CuGa2PS2 (I-4m2), +1.5% uniaxial strain along [001]
functional: TM
CBM effective mass: 0.16 m₀

LiCd2GaS4 (I-4), +4.5% biaxial strain in the (001) plane
functional: mBEEF
calculated bandgap energy: 2.32 eV

monoclinic AgBa2MoO6 (C2/m, no. 12)
functional: r²SCAN-L
D(E) averaged from about 0.2 eV below to about 0.2 eV above EF: 0.340 states/eV per atom

KCoGaF6 (P312)
functional: BEEF-vdW
calculated bandgap energy: 0.00 eV

tetragonal BeCd4S5 (I-4, no. 82)
functional: GGA-PBEsol
hole conductivity effective mass (directional harmonic mean): 0.357 m₀

tetragonal CCa2IrZn (P4/mmm, no. 123)
functional: AM05
D(E) averaged from about 0.2 eV below to about 0.2 eV above EF: 0.454 states/eV per atom

orthorhombic CCl2F3I (Cmce, no. 64), uniaxial strain ε = +1.2% along [001]
functional: rVV10
remark: doubtful
CBM effective mass: 3.18 m₀

1T-Te2Ti
functional: LDA (VWN)
calculated bandgap energy: 0.00 eV
measured: band gap = 0 eV (metallic, no gap)

rhombohedral Al6Si5 (R-3c, no. 167), uniaxial strain ε = -1% along [0001]
functional: HSE
CBM effective mass: 0.37 m₀

BaSrTi2O6 (P4/mmm), +1.6% biaxial strain in the (001) plane
functional: TPSS
calculated minimum direct band gap: 2.062 eV
measured: BaSrTi2O6 (alloy, Pm-3m): smallest direct gap = 3.96 eV (film, optical transmittance)

ZrTiVN3 (P3m1)
functional: LDA
D(E) averaged from about 0.2 eV below to about 0.2 eV above EF: 0.532 states/eV per atom

cubic AgCs2F6Rb (Fm-3m, no. 225)
functional: vdW-DF-cx
remark: doubtful: a missing or small moment may come from starting with too little spin, or none
calculated bandgap energy: 0.00 eV

orthorhombic Hg2Pb2S3Te (Amm2, no. 38)
functional: GGA-PBEsol
remark: doubtful: the gap is so narrow that the bands may be inverted
hole conductivity effective mass (directional harmonic mean): 1.124 m₀

trigonal CuF6Rh (P-31c, no. 163)
functional: GGA-PBEsol
average volume per atom: 11.4 Å³/atom

monoclinic IrRh8RuV2 (C2/m, no. 12), +2.4% shear deformation between [100] and [010]
functional: optB88-vdW
D(E) averaged from about 0.4 eV below to about 0.4 eV above EF: 0.947 states/eV per atom

orthorhombic AlGaS2Se (Cmc2_1, no. 36), (010) plane strained biaxially by +1.6%, remaining dimensions unchanged
functional: HSE06+D3
calculated minimum direct band gap: 3.377 eV
hole conductivity effective mass (directional harmonic mean): 0.902 m₀
ΔE vs. the undeformed cell: 5.379 meV/atom
mean in-plane stress (negative in compression): 2.652 GPa